DFT results

MACE-MPA-0 (machine-learned potential) predicts that BeCd2ZnSe4 [Pm] has a bulk modulus K of 52 GPa.
SevenNet-0 (machine-learned potential) predicts that Nb2SeC [Imm2] (remark: doubtful: it relaxed to a cell whose proportions differ from the given one's by over 8%) has a bulk modulus K of 171 GPa.
DFT-PBEsol predicts that InAlAs2 [P4/mmm] has a bulk modulus K of 80 GPa.
GFN1-xTB (tight binding) gives Ti4TaC5 [R-3m] a bulk modulus K of 267 GPa.
DFT (LDA) gives Ca3SnCl8 [P3m1] a bulk modulus K of 23 GPa.
Measurements on VN (Fm-3m) find a bulk modulus of 267.7 GPa (film, from elastic constants measured by line-focus acoustic microscopy). DFT-PBEsol predicts that rock-salt vanadium nitride has a bulk modulus K of 341 GPa.
MACE-MPA-0 (machine-learned potential) gives Bi2ScAlO6 [P-6m2] a bulk modulus K of 132 GPa.
Experimentally, Sn3N4 (γ, spinel, Fd-3m) has a bulk modulus of 149 GPa (equation of state). DFT-PBEsol predicts that beta-tin nitride has a bulk modulus K of 114 GPa.
PET-OMat-S (machine-learned potential) predicts that RbSn2AsBr2 [P-6m2] (lattice fixed to that of RbPb2AsBr2) has a bulk modulus K of 21 GPa.
SevenNet-0 (machine-learned potential) predicts that HfTiSO [P3m1] has a bulk modulus K of 100 GPa.
As measured, ZrGeO4 (I41/a) has a bulk modulus of 238 GPa (high-pressure angle-dispersive powder X-ray diffraction). rigid-ion Morse (force field) predicts that zirconium germanate (ZrGeO4) [Cmmm] has a bulk modulus K of 275 GPa.
PET-OMat-S (machine-learned potential) predicts that Sr2PdAu3Ge4 [I2_12_12_1] has a bulk modulus K of 67 GPa.
PET-OMat-S (machine-learned potential) predicts that ZrSi5C4Ge2 [Pmm2] has a bulk modulus K of 130 GPa.
PET-OMAD-S (machine-learned potential) gives Al6Sb5As [Pm] a bulk modulus K of 53 GPa.
SevenNet-l3i5+D3(BJ) (machine-learned potential) gives ordered In0.5Ga0.5Te [P-6m2] a bulk modulus K of 27 GPa.
DFT-r2SCAN predicts that L12 PdCu3 has a bulk modulus K of 167 GPa.
GFN1-xTB (tight binding) predicts that ordered AgCl0.5I0.5 [R-3m] has a bulk modulus K of 56 GPa.
MACE-MPA-0 (machine-learned potential) predicts that CoPdGe [P3m1] has a bulk modulus K of 131 GPa.
DFT-PBEsol predicts that Sc3GaAs4 [P3m1] (lattice fixed to that of In3GaAs4) has a bulk modulus K of 56 GPa.
DFT-PBE predicts that InBP2 [P3m1] has a bulk modulus K of 80 GPa.
DFT-PBEsol predicts that Cr3Pb [Pm-3n] (remark: doubtful) has a bulk modulus K of 203 GPa.
MACE-MPA-0 (machine-learned potential) predicts that calcium tellurate (CaTeO4) [Cmcm] has a bulk modulus K of 29 GPa.
MACE-MPA-0 (machine-learned potential) gives MnFe2Pt2Ni7 [Pmmm] a bulk modulus K of 208 GPa.
PET-OMat-S (machine-learned potential) gives Ni4AgCuSn2 [Pm] a bulk modulus K of 139 GPa.
DFT-PBEsol gives Sc2InAlN4 [P4/mmm] a bulk modulus K of 201 GPa.
PET-OMAD-S (machine-learned potential) gives TaW6Mo [P2/m] a bulk modulus K of 275 GPa.
GFN1-xTB (tight binding) gives TiMoS4 [Pm] a bulk modulus K of 50 GPa.
MACE-MPA-0 (machine-learned potential) gives Hf2TaTiO8 [Pm] a bulk modulus K of 152 GPa.
PET-OMat-S (machine-learned potential) gives TiVMnCo [P4mm] a bulk modulus K of 185 GPa.
MACE-MPA-0+D3(BJ) (machine-learned potential) predicts that In3Ga4As3Sb4 [R3m] has a bulk modulus K of 52 GPa.
PET-OMat-S+D3(BJ) (machine-learned potential) predicts that Cd2STe [P3m1] has a bulk modulus K of 47 GPa.
PET-OMat-S+D3(BJ) (machine-learned potential) gives Zn4TeSe2S [P-42m] a bulk modulus K of 61 GPa.